AlNbO4 (P2/c)
functional: r²SCAN
calculated E<sub>g</sub> (direct): 3.843 eV

tetragonal Al<sub>2</sub>SiS (I-42d)
functional: HISS
calculated E<sub>g</sub> (direct): 2.409 eV

CsSbF4 (C2), (100) surface, 3.8 Å film
functional: mBEEF
calculated E<sub>g</sub> (direct): 5.013 eV

monoclinic In<sub>4</sub>GaAs<sub>3</sub>Sb<sub>2</sub> (Cm), (010) face, 4.4 Å thin film
functional: GGA-PBEsol
calculated E<sub>g</sub> (direct): 1.484 eV

orthorhombic AgInS<sub>2</sub>, (100) face, 7.0 Å thin film
functional: HSE
calculated E<sub>g</sub> (direct): 2.142 eV
experiment: bulk AgInS2 (Pna21): band gap = 1.98 eV (300 K, polarized electroreflectance)

orthorhombic CdSiN<sub>2</sub> (Pna2<sub>1</sub>), (010) face, 10.0 Å thin film
functional: HSE
calculated E<sub>g</sub> (direct): 2.942 eV

orthorhombic magnesium indium bromide MgInBr<sub>3</sub> (Pnma), (010) face, 7.8 Å thin film
functional: r2SCAN+rVV10
calculated E<sub>g</sub> (direct): 3.582 eV

orthorhombic RuSbP (Pmn2<sub>1</sub>)
functional: MGGAC
calculated E<sub>g</sub> (direct): 1.044 eV

orthorhombic HfSi<sub>2</sub>C<sub>3</sub> (Imm2), (100) face, 9.6 Å thin film
functional: HISS
calculated E<sub>g</sub> (direct): 2.114 eV

tetragonal gold aluminum sulfide AuAlS<sub>2</sub> (P4<sub>2</sub>/m), (101) face, 8.3 Å thin film
functional: mTASK
calculated E<sub>g</sub> (direct): 3.697 eV

KLiS (P4/nmm)
functional: HSE
calculated E<sub>g</sub> (direct): 4.183 eV

tetragonal ordered Mg<sub>0.5</sub>Cd<sub>0.5</sub>S (P-4m2), (100) face, 6.1 Å thin film
functional: HISS
calculated E<sub>g</sub> (direct): 3.653 eV